Calculated properties

formula	symmetry	system	functional	remark	result	measured
Bi1 Li2 Nb1 O6	R3	Zr substitutional on Bi, substituted fraction x = 1/4	r²SCAN	doubtful: it includes the strain energy of another functional's geometry	substitution energy -6.72 eV	-
Cr1 Mo1 S4	P-6m2	As substitutional on S (next to 3 Cr), 25% As substitution	rVV10	-	lattice parameter a 3.162 Å; c-axis length 12.70 Å; mean dopant-site bond length (CN = 3) 2.590 Å; volumetric strain based on volume per atom 3.848 %	-
Au1 Li1 Zn2	Fm-3m	neutral Au-on-Zn antisite, relative to the pure elements, supercell of 32 atoms	r2SCAN+D4	doubtful: it includes the strain energy of another functional's geometry	E_form 0.05 eV	-
ZrHf3O8	P-4m2	Nb substituting for Hf (site 1 of 2), 1 in 6	PW91	doubtful: the moment doesn't fit the electron count, so bands are partly filled on this k-mesh	computed largest gap near E_F 3.307 eV; computed occupied-unoccupied gap 0.000 eV	-
Hf3 N4 O6 Zr3	Cm	vanadium substitutional on Hf (site 3 of 3), 11.1% V substitution	GGA-PBE	-	net magnetic moment of the simulation cell (spin only) 1 Bohr magnetons; largest on-site spin moment 0.790 Bohr magnetons	-
1T-TiS2	P-3m1	neutral S interstitial, under +1% of biaxial strain in the (0001) plane, 27-atom cell	rev-vdW-DF2	-	largest displacement magnitude among host-lattice atoms 1.027 Å	-
S3 Se1 Si2	C2	-	GLLB-SC	doubtful	CBM effective mass 0.56 mₑ	-
As1 Ge1 Se1	-	2D sheet	r2SCAN+D3(BJ)	-	ionization potential 5.93 eV	-
C1 Ge5 Si6	Cm	-	GGA-PBE	-	average Ge nearest-neighbor distance 2.335 Å	-
Al2 S1 Se1	R3m	2D sheet, 3-layer slab	PBE+D3(BJ)	-	average nearest-neighbor distance 2.382 Å; thickness excluding van der Waals radii 20.79 Å; average spacing between adjacent layers 7.988 Å	-
HfZr3O8	Immm	Pd substituting for Zr (site 1 of 2), 1 in 6	HSE06@PBE	-	computed occupied-unoccupied gap 2.596 eV	-
rutile VO2	P42/mnm	(100) surface, 4.5 Å film	GGA-PBEsol	-	surface energy 0.83 J m⁻²	-
In1 N3 Sc2	P21/m	-	r²SCAN	doubtful: it includes the strain energy of another functional's geometry	ΔH_f -1.41 eV per atom	-
(1 0 0)-oriented Ga1 In1 N2 surface	Pmn21	t_film = 8.5 Å	HSE06@PBE	-	computed minimum direct energy gap 1.695 eV	In0.5Ga0.5N (alloy, wurtzite, P63mc): band gap 1.75 eV (film, 295 K, optical absorption)
CuAg3Br4	P-43m	-	GGA-PBEsol	-	ΔH_f -0.36 eV per atom	-
(1 1 1)-oriented Ni surface	-	t_film = 16.3 Å	GGA-PBE	-	net spin moment 0.65 μB per atom	-